DFT results

According to DFT-HSE06, TiVO3 (R-3) has a maximum on-site magnetic moment of 2.09 μB, a saturation magnetic polarisation Js of 0.00 T and an E(lowest non-FM order) − E(FM) of -231 meV per magnetic atom.
According to r²SCAN+rVV10, CaFe5As3 (P2_1/m) has a maximum on-site magnetic moment of 3.13 μB, a saturation magnetic polarisation Js of 0.31 T, an abs(P(EF)) of 12 % and an E(lowest non-FM order) − E(FM) of -58 meV per magnetic atom.
At the DFT-r2SCAN level, FeAu3 (P4/mmm) shows a shear modulus of 21 GPa and a Young's modulus E of 59 GPa.
According to r²SCAN+rVV10, the (021) surface plane of BaSeF (C2/m) has a surface energy per unit area of 0.60 J/m2.
According to DFT-HSE06, CuSbS (Pnma) has a Young's modulus E of 67.5 GPa, a shear modulus of 26 GPa and a bulk modulus of elasticity of 55 GPa.
According to DFT-HSE06, Ba3Al2N4 (Pnna) has a calculated Eg (direct) of 2.69 eV.
According to r²SCAN+rVV10, the (111) surface plane of chalcopyrite-type zinc tin phosphide (remark: may be polar) has a surface energy per unit area of 1.11 J/m2.
According to DFT-HSE06, CuFeO(PO4) (Pnma) has a calculated VBM–CBM gap of 3.66 eV.
In the lab, Bi2GeTe4 (R-3m) shows a band gap of 0.2 eV (0 K). At the DFT-HSE06 level, Bi2GeTe4 (R-3m) shows a calculated Eg (direct) of 1.03 eV.
According to a photovoltaic cell's simulation (drift-diffusion, with G0W0's gap and AMSET on r²SCAN's bands), ordered Mg0.5Cd0.5Te0.75Se0.25 (Cm) (light: lamp, lifetime: 1, gap: G0W0, bands: semilocal) has a PCE under the lamp of 8.7 %, an open-circuit voltage under lamp illumination of 1.32 V, an Isc per watt of incident lamp light of 80 mA/W and a fill factor under lamp illumination of 82 %.
At the derived from the RPA on the spins' coupling (on r²SCAN+U's orbitals) level, alpha-FeSO4 (Cmcm) (remark: too small to rank the orders) shows a RPA energy of the ferromagnetic state relative to the most stable antiparallel order of 4 meV per magnetic atom.
At the linear response in LDA level, A15 V3Ni shows a highest Stoner factor of 0.73.
At the r²SCAN+U+rVV10 level, β-nickel(II) hydroxide shows a magnetic moment per atom of 0.00 μ_B/atom.
As measured, ZnSiP2 (I-42d) has a linear thermal expansion coefficient of 1.5 10⁻⁶/K (chalcopyrite, along c, 298 K). According to a learned potential, quasi-harmonic to first order, on a structure that the potential relaxed and DFT didn't, chalcopyrite-type zinc silicon phosphide has a linear thermal expansion coefficient αc at 300 K calculated with a machine learning interatomic potential of 2.4 ppm/°C.
According to DFT-r2SCAN, Cu2GeTeSe2 (Imm2) has a bulk modulus B of 63 GPa.
At the r²SCAN+rVV10 level, the (1-10) surface of CaAs2P (P-1) shows a surface energy per unit area of 0.69 J/m2.
At the DFT-HSE06 level, YAlTe3 (Cmc2_1) shows a calculated VBM–CBM gap of 1.60 eV.
At the DFT-r2SCAN level, BaNi2Cu3 (P6/mmm) shows a density of 7.91 g cm⁻³, a ΔE vs. competing phases of 96 meV/atom, a cohesive energy Ec of 3.76 eV atom⁻¹ and a DOS at the Fermi level of 0.36 per eV per atom.
At the DFT-r2SCAN level, Mg2ZnO3 (P-3m1) shows an average volume per atom of 9.4 Å³ per atom.
At the r²SCAN+rVV10 level, La3Ni4As4 (Immm) shows a ΔHf of -1.06 eV atom⁻¹.
When ScBO3 (R-3c) is measured, the bulk modulus is 166 GPa (synchrotron powder XRD in a diamond anvil cell at room temperature) and the volume is 9.93 Å³/atom (diffraction). According to AFQMC on the volume (with the RPA's size correction), calcite-type ScBO3 (R-3c) has a bulk modulus from auxiliary-field quantum Monte Carlo of 166 GPa, a volume from auxiliary-field quantum Monte Carlo of 9.98 Å³ per atom and a relative change in cell volume on going from DFT to auxiliary-field QMC of -0.4 %.
According to DFT-HSE06, Li2SnSe3 (Cc) has a calculated VBM–CBM gap of 2.17 eV.
At the DFT-r2SCAN level, Ba3NiSb2O9 (P-3m1) shows a maximum on-site magnetic moment of 1.67 μB, a saturation magnetic polarisation Js of 0.00 T and an E(lowest non-FM order) − E(FM) of -21 meV per magnetic atom.
At the DFT-r2SCAN level, cementite (iron carbide) (Pnma) shows a self-consistent r2SCAN anisotropy field of 0.4 T, a κ (magnetic hardness, r2SCAN, self-consistent) of 0.29, an upper bound on (BH)_max from self-consistent r2SCAN of 500 kJ/m³ and a magnetization μ_0M (r2SCAN) of 2.11 T.
At the DFT-r2SCAN level, the (10-11) surface of BaRh3Sn2 (P6/mmm) shows a surface energy per unit area of 1.29 J/m2.
According to DFT-r2SCAN, Ti2CAs (P6_3/mmc) has a bulk modulus B of 182 GPa.
At the DFT-r2SCAN level, Ta2VC2 (R-3m) shows an average volume per atom of 11.9 Å³ per atom.
At the derived from the RPA on the spins' coupling (on r²SCAN+U's orbitals) level, FeSiO3 (ferrous metasilicate) (C2/c) (remark: too small to rank the orders) shows a RPA energy of the ferromagnetic state relative to the most stable antiparallel order of 1 meV per magnetic atom.
At the DFT-r2SCAN level, the (110) surface plane of Ca8Y (I4/mmm) shows an electron work function of 2.69 eV.
At the r²SCAN+U level, Li4Ni3Sn5O16 (P1) shows a calculated VBM–CBM gap of 0.42 eV.
At the G0W0 from r²SCAN, before the exciton level, ZnIn2Se4 (zinc indium selenide) (I-4) shows a one-shot GW bandgap before subtracting the exciton binding energy of 2.21 eV.
At the DFT-r2SCAN level, Mn2Fe3Ga3 (Cm) shows a shear modulus of 48 GPa and a Young's modulus E of 127 GPa.